DFT results

Compound  Space group  System  Method  Remark  Result  experimental value
copper germanate (CuGeO<sub>3</sub>)  R3c  -  DFT-PBEsol  -  reflectance R at λ = 589 nm 17.64 %; index of refraction at 589 nm 2.146; absorption index k at 589 nm 0.725; index of refraction at 193 nm 2.063; absorption index k at 193 nm 0.617  -
cubic barium disilicide  -  +0.75% biaxial strain parallel to (001)  DFT-PBEsol  without LO-TO splitting  highest optical phonon frequency at Γ 365 1/cm  BaSi2 (orthorhombic, Pnma): highest zone-centre phonon = 486 cm⁻¹ (film, Raman microscopy)
PtAg<sub>3</sub>Ga<sub>4</sub>  R3  -  DFT-HSE06  -  calculated energy band gap 0.00 eV  -
SrBa<sub>4</sub>O<sub>5</sub>  C2/m  -  DFT-PBEsol  -  calculated energy band gap 2.05 eV  -
TiNiAl<sub>4</sub>  P2/c  -  DFT-PBEsol  -  density of states within about 0.4 eV of the Fermi energy 0.617 states/eV per atom; relative energy E<sub>rel</sub> (reference: F222 ordering) -76.47 meV per atom  -
Mg<sub>4</sub>La<sub>4</sub>CdAg<sub>3</sub>In<sub>4</sub>  P-43m  -  DFT-r2SCAN  -  heat of formation -0.42 eV/atom  -
Cd<sub>5</sub>HgSe<sub>4</sub>Te<sub>2</sub>  P3m1  -  PET-OMat-S+D3(BJ) (machine-learned potential)  without LO-TO splitting  highest optical phonon frequency at Γ 190 1/cm  -
3R-gallium selenide  -  [1-100] axis strained uniaxially by +0.8%  rev-vdW-DF2  -  strain energy 0.339 meV per atom; σ (uniaxial, tension positive) 0.643 GPa  -
Li2PdBr6  R-3  -  HSE06+D3(BJ)  -  calculated minimum direct band gap 2.268 eV  -
Hf<sub>3</sub>TiFe<sub>8</sub>  R3m  -0.75% biaxial strain parallel to (10-10)  DFT-r2SCAN  doubtful  volume per atom 14.0 Å³/atom  -
NaCu2InTiSe4  P-42m  on the lattice of Cu2AgInTiSe4  DFT-HSE06  -  calculated energy band gap 1.99 eV  -
LiAlSiGeO<sub>6</sub>  P2  -  TASK  -  hole effective mass (harmonic mean over directions) 2.556 m0  -
CuBSeS  P-4  -  DFT-PBEsol  -  volume per atom 15.1 Å³/atom  -
Co<sub>2</sub>Ni<sub>3</sub>Si<sub>10</sub>  Immm  +2.4% biaxial strain parallel to (001)  DFT-PBEsol  -  volume per atom 13.1 Å³/atom  -
wolframite nickel tungstate  -  at 8 gigapascals  PET-OMat-S (machine-learned potential)  -  volume per atom 10.7 Å³/atom  NiWO4 (P2/c) at ambient pressure: volume = 10.65 Å³/atom (diffraction)
C<sub>18</sub>H<sub>10</sub>F<sub>2</sub>N<sub>2</sub>O<sub>4</sub>  P-1  at 3 gigapascals  HSE06+D3(BJ)  -  density of states within about 0.4 eV of the Fermi energy 0.057 states/eV per atom  -
Hf<sub>4</sub>Fe<sub>3</sub>Pt  Pmmm  -  mBEEF  -  density of states within about 0.2 eV of the Fermi energy 0.508 states/eV per atom; degree of spin polarisation around E<sub>F</sub> 40.63 %; max. atomic spin moment m<sub>s</sub> 1.345 μB  -
Ti<sub>2</sub>PtAl<sub>3</sub>  Cmmm  -  DFT-PBEsol  -  heat of formation -0.67 eV/atom  -
CoPtNi5  R3m  -  DFT-PBEsol  -  net magnetization 0.73 μB per atom  -
TiSnPtSe6  P3m1  -  rev-vdW-DF2  -  volume per atom 23.0 Å³/atom  -
FeNi8Ag2  C2/m  -  DFT-PBEsol  -  calculated density 9.648 g/cm³; ⟨d<sub>NN</sub>⟩ 2.439 angstrom; cell parameter a 13.02 angstrom; b 3.574 angstrom; cell parameter along the c axis 5.694 angstrom; lattice angle β of the conventional cell 105.7 °  -
NbSb  P2<sub>1</sub>3  -  PBEsol+DMFT  -  long-time d-shell moment in the paramagnet (maximum over sites) 0.150 μB; largest equal-time local magnetic moment of any d shell 1.758 μB; quasiparticle mass enhancement 1.128  -
Ga<sub>2</sub>AlP<sub>3</sub>  Cm  Cm ordered phase, 44% dissimilar pairs  DFT-r2SCAN  -  volume per atom 20.3 Å³/atom  -
TiPt<sub>2</sub>Al  P4/mmm  -  vdW-DF3-opt2  -  volume per atom 14.8 Å³/atom  -